* WMoS3Se (space group Cm), sheet, 2 layers: r2SCAN+D3(BJ) (remark: doubtful) valence band maximum below the vacuum level 5.81 eV
* M'-type YTaO4(0 1 0) slab, 16.3 Å thick film: PBEsol E_vac − E_CBM 3.52 eV
* MnP-type NiSi (space group Pnma), (001) surface, 11.2 Å film: revPBE density of states N(E) averaged over approximately EF ± 0.2 eV 0.398 states/eV per atom
* rutile VO2 (space group P42/mnm), (100) surface, 9.2 Å film: PBE vacuum work function 5.78 eV [experimental value: VO2 (P21/c): work function 4.81 eV]
* CuInSe2 (copper indium selenide) (space group #160), Ga_In, substitution level 1/7: PBE+D3(BJ) density of states N(E) averaged over approximately EF ± 0.4 eV 0.149 states/eV per atom
* ThCr2Si2-type KNi2Se2: SCAN density of states N(E) averaged over approximately EF ± 0.4 eV 1.080 states/eV per atom
* Sc2TaNbO8 (scandium tantalum niobium oxide) (space group #8): RPBE directional harmonic mean hole mass ⟨1/mh*⟩⁻¹ 7.248 m_e
* Ga3P2As (space group Imm2), (010) surface, 5.9 Å film: PBE E_vac − E_CBM 4.83 eV
* PtPdGe2 (platinum palladium germanide) (space group #31), V_Pd^0, 32-atom supercell: PBE density of states N(E) averaged over approximately EF ± 0.4 eV 0.316 states/eV per atom
* Mg2SSe (space group P3m1), (11-20) surface, 10.4 Å film: HSE06@PBE calculated energy band gap 3.93 eV
* SnSSe (space group #12), isolated sheet, thickness 1 layer: PBE+D3(BJ) valence band maximum below the vacuum level 6.12 eV
* WC-type MoP: PET-OMAD-S (machine-learned potential) volume per atom 14.1 Å³ per atom [experimental value: volume 14.35 Å³/atom (diffraction)]
* intermetallic RuCoAl (space group #107): PBEsol cell parameter a 2.856 Å, c-axis length 9.091 Å, D_calc 8.376 g/cm³, average nearest-neighbor distance 2.494 Å, shortest interatomic distance 2.478 Å
* Cs2SnBrCl5(1 0 0) slab (space group #107), 14.8 Å thick film: HSE06 valence band maximum below the vacuum level 7.93 eV
* intermetallic Ti5NbRu6 (space group #139): vdW-DF-C09 (remark: doubtful: it includes the strain energy of another functional's geometry) formation energy -0.69 eV per atom
* Sc3AlInN5 (space group Cm): PBEsol volume per atom 10.9 Å³ per atom
* tetragonal ZrO2(1 0 0) slab, 7.2 Å thick film: LDA calculated energy band gap 3.35 eV [experimental value: bulk ZrO2 (tetragonal, P42/nmc): band gap 5.8 eV]
* Ti4MoN5 (space group C2/m): PET-MAD-S 1.6 (machine-learned potential) min. optical phonon freq. at Γ (imag. as negative) -109.7 cm⁻¹
* Pb3SeTe2 (space group #164), Pb_Te^0, 24-atom supercell: LDA cell spin magnetic moment 0.000 μ_B, largest on-site spin moment 0.000 μ_B
* 3R-Nb2CS2, isolated sheet, 3-layer stack: r2SCAN+D3(BJ) density of states N(E) averaged over approximately EF ± 0.2 eV 0.308 states/eV per atom
* In2BAs3 (space group P3m1), (11-20) surface, 8.0 Å film: PBEsol E_vac − E_CBM 4.20 eV
* PdNiGe2 (palladium nickel germanide) (space group #31): PET-OMat-S (machine-learned potential) min. optical phonon freq. at Γ (imag. as negative) 82.40 cm⁻¹
* BN (space group #42), isolated sheet, 3-layer stack: LDA valence band maximum below the vacuum level 5.97 eV
* Ti4Al2CN(10-10) slab (space group #164), 10.4 Å thick film: PBEsol average nearest-neighbor distance 2.225 Å, film thickness measured between the outermost atomic centers 9.204 Å, shortest interatomic distance 2.001 Å